DFT results

PET-OMat-S (machine-learned potential) predicts that RbPrS$_2$ [R$\bar{3}$m] ((0001) plane strained biaxially by -0.75%) has a volume of 30.0 Å³ per atom. As measured, unstrained RbPrS2 (R-3m) has a volume of 29.44 Å³/atom (293 K, diffraction).
HSE06 predicts that Ga3Al4P6As [R3m] (+1.2% biaxial strain in the (0001) plane) has a volume of 21.1 Å³ per atom.
PET-OMAD-S (machine-learned potential) gives BaAu$_2$P$_4$ [Fddd] (at a pressure of 4 GPa) a volume of 20.3 Å³ per atom. In the lab, BaAu2P4 (Fddd) at ambient pressure shows a volume of 22.54 Å³/atom (293 K, diffraction).
r²SCAN predicts that AgAlGeO$_4$ [C2] has a volume of 14.3 Å³ per atom.
GAM gives K$_5$PdAgO$_2$ [P4/mmm] a volume of 31.2 Å³ per atom.
PBEsol+D3(BJ) gives barium selenide [P6$_3$mc] a volume of 40.0 Å³ per atom. Experiment gives BaSe (Fm-3m) a volume of 35.94 Å³/atom (diffraction).
HSE06+D3 gives C$_{20}$H$_8$Se$_2$ [P2$_1$/c] a volume of 11.3 Å³ per atom.
r²SCAN+D3(BJ) predicts that Ti$_3$Se$_4$Te$_2$ [C2/m] has a volume of 23.7 Å³ per atom.